DFT results

When ordered Sn$_{0.4}$Si$_{0.6}$ (space group Imm2) (+1% biaxial strain in the (100) plane) is calculated with MACE-MPA-0 (machine-learned potential), the E$_{strained}$ − E$_{unstrained}$ is 1.741 meV per atom and the average in-plane stress (tensile positive) is 1.073 GPa.
We ran DFT (r2SCAN) on a sheet of Bi6SSe2Te6 (remark: doubtful) and found that its ionization potential is 5.6 eV.
We ran PET-OMAD-S (machine-learned potential) on Al$_{4}$P$_{3}$N (space group P$\bar{4}$3m) and found that its G$_{VRH}$ is 51.97 GPa, its E$_{VRH}$ is 133.2 GPa, its elastic stiffness constant C$_{11}$ is 149.0 GPa, its elastic stiffness constant C$_{12}$ is 77.70 GPa and its elastic stiffness constant C$_{44}$ is 66.91 GPa.
We ran DFT (PBE) on Ga2AlN3 (space group P3m1) (+0.5% biaxial strain in the (0001) plane) and found that its electron effective mass m* is 0.21 m_0.
We ran DFT (PBE) on Ga$_{5}$P$_{2}$As$_{2}$Sb (space group R3m) (-3% biaxial strain in the (0001) plane) and found that its strain component in the direction normal to (0001) is 1.544 %.
When InAuAl$_{2}$P$_{4}$ (space group Pmm2) (-1.6% uniaxial strain along [010]) is calculated with DFT (PBEsol), the atomic volume is 21 Å^3/atom.
When Li$_{2}$TaVO$_{6}$ (space group R3) is calculated with DFT (PBEsol), the calculated bandgap is 2.4 eV.
We ran DFT (r2SCAN) on titanium digermanide (space group Immm) and found that its formation energy from the elements is -0.2 eV per atom.
When BaBi2 (space group Cmcm) is calculated with BLYP, the wavenumber of the lowest-lying optical phonon at the Brillouin zone centre (negative if imaginary) is -71.34 1/cm.
We ran PET-MAD-S 1.6 (machine-learned potential) on Al$_{4}$C$_{2}$Ge (space group R3m) and found that its formation energy from the elements is 0.1 eV per atom.
We ran SCAN on HfWVC$_{2}$ (space group R3m) and found that its electronic density of states near the Fermi level (within about 0.2 eV) is 0.289 states/eV per atom.
When ordered Hg$_{0.8}$Zn$_{0.2}$Se (space group I$\bar{4}$m2) is calculated with PET-MAD-S 1.6 (machine-learned potential), the atomic volume is 28 Å^3/atom.
When Sr$_{2}$TaO$_{2}$S$_{2}$ (space group Imm2) is calculated with vdW-DF-C09, the calculated bandgap is 0.0 eV.
When nickelous oxide (space group R$\bar{3}$m) (+3% biaxial strain in the (0001) plane, other dimensions held) is calculated with rigid-ion Morse (force field), the E$_{strained}$ − E$_{unstrained}$ is 21.94 meV per atom and the average in-plane stress (tensile positive) is 11.83 GPa.
When Al$_{2}$B$_{4}$N$_{3}$P$_{3}$ (space group Amm2) is calculated with PET-OMAD-S+D3(BJ) (machine-learned potential), the formation energy from the elements is -0.3 eV per atom.
We ran SevenNet-0 (machine-learned potential) on Sn$_{2}$Si$_{4}$C$_{5}$Ge (space group P3m1) (+1.2% biaxial strain in the (10-10) plane) and found that its E$_{strained}$ − E$_{unstrained}$ is 3.204 meV per atom and its average in-plane stress (tensile positive) is 3.048 GPa.
We ran PET-OMAD-S (machine-learned potential) on Sr2Cu3O5 (space group Immm) (-2% biaxial strain in the (100) plane) and found that its atomic volume is 12 Å^3/atom.
When Co$_{2}$OTe (space group P3m1) is calculated with PET-OMat-S (machine-learned potential) (remark: doubtful: it relaxed to a cell whose proportions differ from the given one's by over 8%), the atomic volume is 17 Å^3/atom.
We ran DFT (PBEsol) on ordered In$_{0.5}$Ga$_{0.5}$P (space group Cm) and found that its average P-site bond length (4 nearest neighbors) is 2.451 Å.
When YInGa$_{2}$N$_{4}$ (space group I$\bar{4}$) is calculated with DFT (PBEsol), the calculated bandgap is 1.3 eV.
We ran PET-OMAD-S (machine-learned potential) on ordered Si$_{0.5}$Ge$_{0.5}$ (space group Imm2) (-2.25% biaxial strain in the (100) plane, other dimensions held) and found that its E$_{strained}$ − E$_{unstrained}$ is 13.23 meV per atom and its average in-plane stress (tensile positive) is -4.592 GPa.
When brucite-type H$_{2}$NiO$_{2}$ (at 1 GPa) is calculated with rev-vdW-DF2, the maximum spin magnetic moment on a single atom is 1.586 μB. In the lab, H2NiO2 (beta, brucite type, P-3m1) at ambient pressure shows an ordered moment of 2 μB (powder, for Ni, neutron diffraction).
When an ultrathin sheet of Ga$_{6}$Se$_{5}$S is calculated with PBE0@PBE, the calculated bandgap is 3.8 eV.
When elemental selenium (space group P3$_{1}$21) is calculated with HSE06@PBE, the calculated smallest valence-to-conduction band gap at the same k-point is 1.037 eV. In experiments on it, the smallest direct gap is 1.95 eV (at an unstated temperature).